Calculated properties

Cu<sub>3</sub>LaP<sub>2</sub> (100) in C2/m, 19.8 Å film / HISS (remark: doubtful: it includes the strain energy of another functional's geometry) / surface formation energy: 1.62 J m⁻²
cubic antiperovskite Ca3GeO in Pm-3m, Se substituting for O, 1 in 8 / OFR2 / computed max. energy gap near E<sub>F</sub>: 0.236 eV / computed energy separation between the highest filled and lowest empty states: 0.236 eV [measured: Ca3GeO (Imma): optical gap 0.8 eV (from a Tauc plot for a direct gap, at room temperature, by diffuse reflectance, on a pressed powder)]
Ga<sub>2</sub>Na<sub>2</sub>O<sub>2</sub>SSe in Pm, lead-for-sodium substitution (4-fold site), 1 in 8 / DFT (r2SCAN) (remark: doubtful: differences from other cells or methods may come from unequal k-meshes, smearings or other settings) / largest local spin magnetic moment μ<sub>spin</sub>: 0.274 μB
Al<sub>4</sub>RhSrSi<sub>2</sub> in P4/mmm, silver-for-rhodium substitution, 25% Ag / MS-PBEl / density of states N(E) averaged over approximately E<sub>F</sub> ± 0.4 eV: 0.244 states/eV per atom
Cu<sub>2</sub>Ni<sub>7</sub>La<sub>3</sub> (100) in C2/m, 12.3 Å film / HISS / work function φ: 3.28 eV
AlMnWMo in F-43m / DFT (r2SCAN) / magnetization M: 0.94 μB/atom
BeK<sub>4</sub>P<sub>2</sub> (11-20) in R-3m, 5.5 Å film / hybrid DFT (HSE06) / surface formation energy: 0.25 J m⁻²
ordered Ba<sub>0.5</sub>Ca<sub>1.5</sub>Ge (010) in Pmc2<sub>1</sub>, 9.0 Å film / DFT (LDA) / ionization potential: 2.14 eV
PtSr<sub>2</sub>NSb in P4/mmm, lead-for-antimony substitution, 1 in 6 / hybrid DFT (HSE06) / density of states N(E) averaged over approximately E<sub>F</sub> ± 0.4 eV: 0.222 states/eV per atom
Al<sub>2</sub>Ga<sub>3</sub>N<sub>2</sub>P<sub>3</sub> (010) in Cm, 7.1 Å film / DFT-PBEsol / surface formation energy: 0.89 J m⁻²
ZnCa<sub>4</sub>Sr<sub>3</sub> (110) in P4/mmm, 13.7 Å film / DFT (r2SCAN) / work function φ: 2.67 eV
ZnCd<sub>4</sub>STe<sub>4</sub> (100) in Imm2, 4.4 Å film / DFT-PBEsol / mean nearest-neighbour (NN) spacing: 2.609 angstrom / distance between the top and bottom atomic planes of the slab: 3.136 angstrom / min. internuclear distance: 2.441 angstrom
monoclinic TaBiBa<sub>2</sub>O<sub>6</sub>, gallium-for-bismuth substitution, 1 in 4 / B3LYP / computed max. energy gap near E<sub>F</sub>: 4.697 eV / computed energy separation between the highest filled and lowest empty states: 4.697 eV [measured: TaBiBa2O6 (R-3): band gap 3.2 eV (film, 40 nm, optical absorption)]
In<sub>3</sub>GaN<sub>3</sub>As in Pm / rev-vdW-DF2 / density of states N(E) averaged over approximately E<sub>F</sub> ± 0.4 eV: 0.111 states/eV per atom
Zn<sub>2</sub>HgMgS<sub>4</sub> (11-20) in R3m, 9.8 Å film / rMS-RPBEl (remark: doubtful: it includes the strain energy of another functional's geometry) / surface formation energy: 0.21 J m⁻²
Ga<sub>8</sub>Pd<sub>6</sub>Mg in R-3 / SevenNet-l3i5 (machine-learned potential) / c<sub>44</sub>: 11.57 GPa / Voigt-Reuss-Hill Poisson ratio ν<sub>VRH</sub>: 0.418 / polycrystalline longitudinal sound velocity: 3.926 km/s / S-wave velocity of the polycrystalline material: 1.473 km/s / Debye temperature Θ<sub>D</sub> from the average sound velocity: 193.2 K
Ga3Bi in P63/mmc / DFT-PBEsol / density of states N(E) averaged over approximately E<sub>F</sub> ± 0.4 eV: 0.357 states/eV per atom
ScPO<sub>3</sub> in R3m / DFT (r2SCAN) (remark: doubtful) / conduction-band effective mass: 3.47 mₑ
AgCa<sub>2</sub>N (001) in Cmcm, 9.8 Å film / DFT (r2SCAN) / surface formation energy: 0.66 J m⁻²
In<sub>3</sub>AlAu<sub>4</sub>Ti<sub>4</sub> in Imm2 / SevenNet-0 (machine-learned potential) / compression modulus: 126 GPa
triclinic ordered ReS1.5Te0.5 in P-1, I(S) defect (site 2 of 3), 1 of 18 replaced / DFT (LDA) (remark: doubtful: it includes the strain energy of another functional's geometry) / substitution energy: 2.12 eV
ZrTi3C2 in P-3m1, neutral Ti vacancy, 36-atom cell / r2SCAN+D3(BJ)-ATM (remark: doubtful: the average over energy may be far from the value at the Fermi level itself, and can even change the other way) / density of states N(E) averaged over approximately E<sub>F</sub> ± 0.4 eV: 0.757 states/eV per atom
In<sub>2</sub>AgNaTe<sub>4</sub> in I-4, neutral sodium antisite on the silver site, 32-atom cell, from the pure elements / r2SCAN+D4 (remark: doubtful: it includes the strain energy of another functional's geometry) / E<sub>f</sub>: -1.57 eV
Ni<sub>5</sub>Pt<sub>2</sub>Fe<sub>3</sub> in P4/mmm, aluminum-for-nickel substitution (site 2 of 3), 20% Al / OFR2 / density of states N(E) averaged over approximately E<sub>F</sub> ± 0.4 eV: 0.905 states/eV per atom / spin polarisation in the vicinity of the Fermi level: -49.96 % / total magnetic moment per cell: 10.8 μB / largest local spin magnetic moment μ<sub>spin</sub>: 2.848 μB
AlGa<sub>3</sub>P<sub>3</sub>Sb (11-20) in R3m, 4.0 Å film / mBEEF (remark: doubtful: it includes the strain energy of another functional's geometry) / surface formation energy: 0.52 J m⁻²
Zr2ZnN in Cmcm, (001) surface, 4.4 Å film / DFT-PBEsol / work function φ: 3.30 eV
Mn<sub>4</sub>NbZr in F-43m, titanium-for-niobium substitution, 1 in 4 / DFT (r2SCAN) (remark: doubtful) / density of states N(E) averaged over approximately E<sub>F</sub> ± 0.4 eV: 0.932 states/eV per atom / spin polarisation in the vicinity of the Fermi level: 20.59 % / total magnetic moment per cell: 21.67 μB / largest local spin magnetic moment μ<sub>spin</sub>: 1.997 μB
Ir<sub>2</sub>SrB<sub>2</sub> in Fddd, neutral boron vacancy, 30-atom cell / DFT (r2SCAN) / density of states N(E) averaged over approximately E<sub>F</sub> ± 0.4 eV: 0.232 states/eV per atom
CsIF in I4/mmm / PBEsol+D3 / computed direct gap E<sub>g</sub>,dir: 1.744 eV
RhTi<sub>2</sub> in I4/mmm / MS-PBEl / density of states N(E) averaged over approximately E<sub>F</sub> ± 0.4 eV: 0.569 states/eV per atom
Sn<sub>3</sub>PdBa<sub>2</sub> in Fmmm, neutral barium vacancy (next to 4 Pd and 8 Sn), 24-atom cell, from the pure elements / PET-OMat-S (machine-learned potential) / E<sub>f</sub>: 2.88 eV
RhLaNP in P4/nmm / DFT-PBEsol / formation enthalpy: -1.31 eV/atom